First-principles data

Q: What does WC give for potassium strontium mercury phosphide (KSrHgP) in F-43m, #216?
A: The volume is 27.4 Å³/atom.

Q: What does PBEsol give for ordered AlP0.2As0.2Sb0.6 in Imm2, #44 (at 2 GPa)?
A: The volume is 25.2 Å³/atom.

Q: What does MACE-MPA-0 (machine-learned potential) give for ordered Cd0.2Zn0.8Se0.2Te0.8 in Imm2, #44?
A: The volume is 29.8 Å³/atom.

Q: What does rVV10 give for VSnS2Se2 in P-3m1, #164 (+1% biaxial strain in the (0001) plane)?
A: The volume is 22.7 Å³/atom.

Q: What does r2SCAN+D3(BJ) give for CdI2-type HfSe2?
A: The volume is 25.1 Å³/atom.

Task: estimate the r2SCAN+SOC result for hafnium gallium carbide (Hf2GaC) in R-3m, #166.
Answer: volume 16.1 Å³/atom

Task: estimate the r2SCAN-L result for TaPt intermetallic in P4/mmm, #123.
Answer: volume 16.4 Å³/atom

Task: estimate the r²SCAN result for lead telluride (Pb2Te5) in C2/m, #12.
Answer: volume 38.4 Å³/atom

Task: estimate the PET-OMat-S+D3(BJ) (machine-learned potential) result for I4BrCl in C2, #5 (remark: doubtful: it relaxed to a cell whose proportions differ from the given one's by over 8%).
Answer: volume 38.3 Å³/atom

Q: What does HSE06 give for ordered Sn0.6Si0.3Ge0.1 in R3m, #160 (-1% uniaxial strain along [11-20])?
A: The volume is 28.7 Å³/atom.

Task: estimate the r²SCAN result for zircon-type YAsO4.
Answer: volume 13.2 Å³/atom
In experiments on it, the volume is 12.40 Å³/atom (diffraction).

Q: What does BEEF-vdW give for magnesium platinum selenide (MgPt3Se8) in R-3m, #166?
A: The volume is 23.5 Å³/atom.

Task: estimate the LDA result for RbBrF2 in P6_3/mmc, #194 (+1% biaxial strain in the (0001) plane).
Answer: volume 24.6 Å³/atom

Task: estimate the SevenNet-0+D3(BJ) (machine-learned potential) result for cesium gold oxide (Cs3AuO) in P6_3/mmc, #194.
Answer: volume 36.8 Å³/atom
When it is measured, the volume is 37.49 Å³/atom (diffraction).

Task: estimate the r²SCAN result for silver silicide (Ag7Si) in Fm-3m, #225.
Answer: volume 16.9 Å³/atom

Q: What does HSEsol give for Ba4BiTe2Br in I4/mmm, #139?
A: The volume is 41.9 Å³/atom.

Task: estimate the SevenNet-l3i5 (machine-learned potential) result for EuZn3In intermetallic in I4mm, #107.
Answer: volume 22.2 Å³/atom

Q: What does r²SCAN give for Ba3Sr3As2PBr3 in Cm, #8?
A: The volume is 35.6 Å³/atom.

Task: estimate the PET-MAD-S 1.6 (machine-learned potential) result for Mo6BGe2 in P-31m, #162.
Answer: volume 16.4 Å³/atom

Q: What does PBEsol give for ordered Ba0.5Sr0.5Te in R-3m, #166?
A: The volume is 38.9 Å³/atom.

Q: What does PET-OMat-S (machine-learned potential) give for sodium magnesium aluminum sulfide (NaMg2AlS4) in I-42m, #121 (+1.2% biaxial strain in the (100) plane)?
A: The volume is 23.5 Å³/atom.

Q: What does SevenNet-l3i5 (machine-learned potential) give for HgO in P63mc (remark: doubtful)?
A: The volume is 18.1 Å³/atom.
In experiments on HgO (Imm2), the volume is 16.13 Å³/atom (diffraction).

Task: estimate the r²SCAN result for B5N2P2As in I-4m2, #119 (-3% uniaxial strain along [001]).
Answer: volume 9.5 Å³/atom

Q: What does PET-OMat-S (machine-learned potential) give for ordered Pd3Te0.5Se1.5 in R3, #146?
A: The volume is 20.0 Å³/atom.

Q: What does vdW-DF-C09 give for orthorhombic PtSi?
A: The volume is 15.2 Å³/atom.
In experiments on it, the volume is 14.95 Å³/atom (diffraction).

Task: estimate the MACE-MPA-0 (machine-learned potential) result for potassium sodium silver oxide (K2NaAgO2) in P-4m2, #115.
Answer: volume 17.9 Å³/atom

Q: What does LDA give for Sc2Y intermetallic in I4/mmm, #139?
A: The volume is 24.7 Å³/atom.

Task: estimate the BEEF-vdW result for thallium copper sulfide (TlCu3S2) in C2/m, #12.
Answer: volume 19.1 Å³/atom

Task: estimate the PBEsol result for ordered NbZr0.5Ti0.5N2 in P3m1, #156.
Answer: volume 10.5 Å³/atom

Q: What does HSE06+D3(BJ) give for ordered Cd0.5Hg0.5Sb2S4 in C2/m, #12?
A: The volume is 23.3 Å³/atom.

Q: What does LDA give for α′-Ag3In in Pm-3m?
A: The volume is 17.1 Å³/atom.
When it is measured, the volume is 17.79 Å³/atom (diffraction).

Task: estimate the PET-OMAD-S (machine-learned potential) result for ordered Mg0.2Zn0.8O in I4/mmm, #139.
Answer: volume 9.6 Å³/atom